{"compound": "C14 ScMn2", "space_group": "P63/mmc", "method": "r2SCAN", "μ_spin(Mn) [Bohr magnetons]": 3.57}
{"compound": "rock-salt AgCl", "space_group": "Fm-3m", "method": "revPBE", "E_form [eV per atom]": -0.40, "experimental value": "formation enthalpy = -127.1 kJ/mol, or -0.6587 eV/atom (chlorargyrite, 298.15 K)"}
{"compound": "RbBiGeS4", "space_group": "P21/c", "system": "geometry optimized at the r²SCAN+rVV10 level", "method": "PBE0", "calculated smallest direct band-gap energy Eg,dir [eV]": 3.39}
{"compound": "orthorhombic BeSiN2", "method": "SCAN", "elastic tensor component C33 [GPa]": 545, "elastic tensor component C44 [GPa]": 169, "elastic tensor component C66 [GPa]": 198}
{"compound": "Y5Sn3", "space_group": "P63/mcm", "method": "rVV10", "volume [A^3/atom]": 28.9, "experimental value": "volume = 28.03 Å³/atom (diffraction)"}
{"compound": "H-phase Ti2CS", "method": "HSE06+D3", "volume [A^3/atom]": 11.7, "experimental value": "volume = 12.49 Å³/atom (diffraction)"}
{"compound": "layered perovskite Sr2RuO4", "space_group": "I4/mmm", "method": "vdW-DF2", "volume [A^3/atom]": 14.7, "experimental value": "volume = 13.60 Å³/atom (diffraction)"}
{"compound": "calcite (CaCO3)", "method": "optB88-vdW", "volume [A^3/atom]": 12.3, "experimental value": "volume = 12.27 Å³/atom (diffraction)"}
{"compound": "Heusler Cu2NiSn", "method": "rev-vdW-DF2", "E_form [eV per atom]": 0.04, "experimental value": "Cu2NiSn (alloy, Fm-3m): formation enthalpy = -0.1461 eV/atom (298 K, tin solution drop calorimetry)"}
{"compound": "PbVO2(SeO3)F", "space_group": "Pbca", "method": "MS2", "unit-cell edge length a [angstrom]": 8.161, "lattice parameter b [angstrom]": 12.926, "lattice parameter c [angstrom]": 9.856, "experimental value": "a = 8.147, b = 13.026, c = 9.812 Å (293 K, diffraction, on the paper's own axes)"}
{"compound": "C14 HfAl2", "method": "HSEsol", "volume [A^3/atom]": 16.9}
{"compound": "RhSi", "space_group": "P21/c", "method": "PBE", "volume [A^3/atom]": 13.4, "experimental value": "volume = 13.04 Å³/atom (diffraction)"}